According to DFT-PBEsol, cubic ScIrCoSi (F-43m) has an incompressibility of 206 GPa.
According to DFT-HSE06, rhombohedral MgHgPt₃Si (R3m) has a volume of 16.4 Å³ per atom.
At the DFT-PBEsol level, tetragonal SrSnO₃ (-2.4% uniaxial strain along [110]) shows a threshold energy for strong absorption (10 per micrometer) of 3.433 eV, a R(589 nm) of 14.86 %, a RI at 589 nm of 2.255, a k at 589 nm of 0.004, a RI at 193 nm of 2.509 and a k at 193 nm of 0.766.
According to DFT-PBEsol, cubic BaTiO3 (Pm-3m) (remark: doubtful) has an orientationally averaged effective hole mass (harmonic average) of 1.097 m_e.
At the HSE12s+SOC level, δ-MoN (P6₃mc) shows a volume of 9.7 Å³ per atom. In experiments on MoN (P63mc), the volume is 10.01 Å³/atom (diffraction).
According to GAM, monoclinic Ca₂CuF₈ (C2/m) has a maximum local spin moment of 0.495 Bohr magnetons.
According to LDA (VWN), cubic AgCuF₃ (Pm-3m) has an electronic density of states near the Fermi level (within about 0.2 eV) of 0.325 states/eV per atom.
According to DFT-PBEsol, tetragonal InBAsSb (P4/mmm) has an electronic density of states near the Fermi level (within about 0.2 eV) of 0.463 states/eV per atom and an avg. Fermi velocity vF of 9.999 10⁵ m/s.
At the r2SCAN+D3(BJ)-ATM level, C18H10O4 (P-1) shows a calculated minimum direct energy gap of 1.658 eV.
According to vdW-DF2, tetragonal BaWO₄ (I4₁/amd) has an elastic constant C33 of 121.1 GPa, an elastic constant C44 of 15.63 GPa, a Hill-averaged Poisson ratio of 0.385, a polycrystalline longitudinal sound velocity of 3.710 km/s, an isotropic aggregate VS of 1.604 km/s and an elastic-constant Debye temperature TD of 197.4 K.
At the r2SCAN+SOC level, face-centered cubic Co shows a magnetic moment of 1.83 μ_B/atom. In the lab, Co (Fm-3m) shows a saturation moment per atom of 1.7 μB (fcc, approximate value).
At the DFT-r2SCAN level, FeCu8 (I4/mmm) shows a magnetic moment of 0.35 μ_B/atom.
At the DFT-r2SCAN level, monoclinic Ta₅Ag₃ (C2/m) (+0.8% biaxial strain in the (010) plane) shows a volume of 17.9 Å³ per atom.
At the DFT-HSE06 level, orthorhombic Cu₂SnTe₃ (Imm2) (+1.5% biaxial strain in the (010) plane) (remark: doubtful) shows a calculated VBM–CBM gap of 0.25 eV.
At the DFT-r2SCAN level, tetragonal CsSn₂Br₅ (I4/mcm) (-3% uniaxial strain along [110]) shows a lattice parameter along the a axis of 8.444 Å, a length of lattice vector c of 15.85 Å, a D_calc of 4.526 g cm⁻³, an average nearest-neighbor distance ⟨dNN⟩ of 2.900 Å, a shortest Br nearest-neighbour distance of 2.733 Å and a maximum distance from Br to its first-shell neighbors of 3.142 Å. As measured, unstrained CsSn2Br5 (I4/mcm) has a = 8.504, c = 15.299 Å (powder, 295 K, synchrotron XRD).
At the HSE03 level, Zr2Ir2SnAl (P-6m2) shows a calculated VBM–CBM gap of 0.00 eV.